Computed values

Within HSE06+D3, Ag2CdGeTe2Se2 (space group C2) is found to have a volume of 27.8 Å³ per atom.

Within r²SCAN, MnFe6Al5 (space group Cmmm) is found to have a volume of 12.6 Å³ per atom.

LaGe2 (space group P6/mmm, No. 191) (no spin) was studied in r²SCAN, where its volume equals 24.2 Å³ per atom.

Within r2SCAN-L, Ca6Pd5 (space group C2/m, No. 12) is found to have a volume of 25.7 Å³ per atom.

Y2Rh12Si7 (space group P-3, No. 147) was studied in r²SCAN, where its volume equals 14.8 Å³ per atom.

When La2S3 (Pnma) is measured, the volume is 25.78 Å³/atom (diffraction). La2S3 (space group Pnma) was studied in HSE06, where its volume equals 25.0 Å³ per atom.

Co3OsO8 (space group Immm, No. 71) was studied in r²SCAN, where its volume equals 9.1 Å³ per atom.

Ca7Cu16MgS16 (space group P-3m1, No. 164) was studied in r2SCANh, where its volume equals 17.0 Å³ per atom.

CuZn2InSe4 (space group I-4, No. 82) was studied in r²SCAN, where its volume equals 23.6 Å³ per atom.

As measured, C3H3O3N7 (P-1) has a volume of 10.86 Å³/atom (150 K, diffraction). Within r2SCAN+rVV10, C3H3O3N7 (space group P-1, No. 2) is found to have a volume of 10.4 Å³ per atom.

Pd5TlSi (space group P4/mmm, No. 123) was studied in r²SCAN, where its volume equals 16.0 Å³ per atom.

Within rev-vdW-DF2, YInTe3 (space group Cmc21, No. 36) is found to have a volume of 35.9 Å³ per atom.

Co47Ga16Bi (space group Fmm2, No. 42) was studied in r²SCAN, where its volume equals 11.7 Å³ per atom.

SbTeS2 (space group P1, No. 1) was studied in vdW-DF-cx, where its volume equals 27.5 Å³ per atom.

Within r2SCAN+D4, La3AlC3 (space group Pnma, No. 62) is found to have a volume of 18.4 Å³ per atom.

MgGa2SiN4 (space group I-42m, No. 121) was studied in GGA-PBEsol, where its volume equals 11.0 Å³ per atom.

Within r²SCAN, Cu2HfSn (space group Fm-3m, No. 225) is found to have a volume of 16.2 Å³ per atom.

Within r²SCAN, MoSb2Se (space group P21/c) is found to have a volume of 25.4 Å³ per atom.

Within r2SCAN+rVV10, Si2BAs (space group R3m, No. 160) is found to have a volume of 16.8 Å³ per atom.

Within r2SCAN+rVV10, Sc8Te (space group P-62m, No. 189) is found to have a volume of 24.2 Å³ per atom.

Li2La2Co15 (space group R-3m) was studied in r²SCAN, where its volume equals 13.4 Å³ per atom.

Within r²SCAN, Th2Zr3Ge4 (space group Pnma) is found to have a volume of 22.0 Å³ per atom.

Within r²SCAN, Sc5Si4 (space group Pnma) is found to have a volume of 19.0 Å³ per atom.

Within r²SCAN, Ta2Mn3Ge (space group P63/mmc) is found to have a volume of 13.9 Å³ per atom.

Y3Pd2Ag3 (space group P-62m, No. 189) was studied in r2SCAN+rVV10, where its volume equals 21.4 Å³ per atom.

Within r2SCAN+rVV10, Cd4BeSe5 (space group I-4) is found to have a volume of 25.6 Å³ per atom.

Sr15MgSn16O48 (space group I-42m, No. 121) was studied in HSE06, where its volume equals 13.1 Å³ per atom.

Ag8GaAl7O16 (space group P1) was studied in r2SCANh, where its volume equals 12.8 Å³ per atom.

Cs2CaTe2 (space group Ibam, No. 72) was studied in r²SCAN, where its volume equals 50.7 Å³ per atom.

Within r²SCAN, AgCuHgGeS4 (space group I-4, No. 82) is found to have a volume of 21.4 Å³ per atom.

Within r²SCAN, Tl3ErSe3 (space group P21/m, No. 11) is found to have a volume of 32.2 Å³ per atom.

Within r2SCAN+rVV10, CaLaGa (space group P63/mmc) is found to have a volume of 28.4 Å³ per atom.